Q: What does PBE+U give for the (0 1 0) alpha-V₂O₅ surface (film thickness 5.8 Å)?
A: The computed smallest direct gap is 2.195 eV.
Experiment gives bulk V2O5 (Pmmn) a smallest direct gap of 2.3 eV (powder, diffuse reflectance).

Task: estimate the PBE+D3(BJ) result for ordered Hf₀.₅Zr₀.₅Br₂Cl₂ (space group No. 3).
Answer: volume 30 Å³/atom

Q: What does PBE give for the (11-20) Ga₃As₂Sb surface (space group No. 156) (film thickness 8.4 Å)?
A: The computed band gap is 0.9 eV.

Q: What does PBE give for Se at the P position (Se_P) in CdSnPSb (space group No. 160) (sublattice concentration 1/7) (remark: doubtful)?
A: The substitution energy is -0.9 eV.

Q: What does r2SCAN+SOC give for the (0 0 1) rock-salt HfC surface (space group No. 225) (film thickness 9.3 Å)?
A: The density of states within about 0.2 eV of the Fermi level is 0.128 states/eV per atom.

Q: What does PBE give for the (10-10) surface of WN (space group P63mc) (7.5 Å film) (remark: doubtful: it includes the strain energy of another functional's geometry)?
A: The surface energy is 1.3 J/m2.

Task: estimate the PBE+D3(BJ) result for a sheet of AgGaBr4 (space group C2/m) (1 layer).
Answer: ionization energy 6.0 eV

Task: estimate the PBE result for Fe substituting for Ni in Ni (space group Fm-3m) (1 in 27).
Answer: density of states within about 0.4 eV of the Fermi level 1.417 states/eV per atom, spin polarisation near the Fermi level -67.01 %, net spin moment of the cell 19.41 μB and largest spin moment on one atom 2.825 μB

Task: estimate the PW91 result for the (11-20) WC-type ZrS surface (space group No. 187) (film thickness 5.2 Å).
Answer: work function 3.3 eV

Q: What does PBEsol give for the (100) surface of WMoN2 (space group Imm2) (8.6 Å film)?
A: The work function is 4.3 eV.

Q: What does rev-vdW-DF2 give for a neutral Mo-on-Te antisite (Mo_Te) in TaMoSe₂Te₂ (space group No. 187) (24-atom cell, μi = μi(pure element))?
A: The defect formation energy is 2.1 eV.

Task: estimate the PBEsol result for a neutral Ti monovacancy (V_Ti) (site 3 of 3) in ordered TiGe₀.₅Si₁.₅ (space group No. 21) (cell size N_atoms = 24).
Answer: density of states within about 0.4 eV of the Fermi level 0.453 states/eV per atom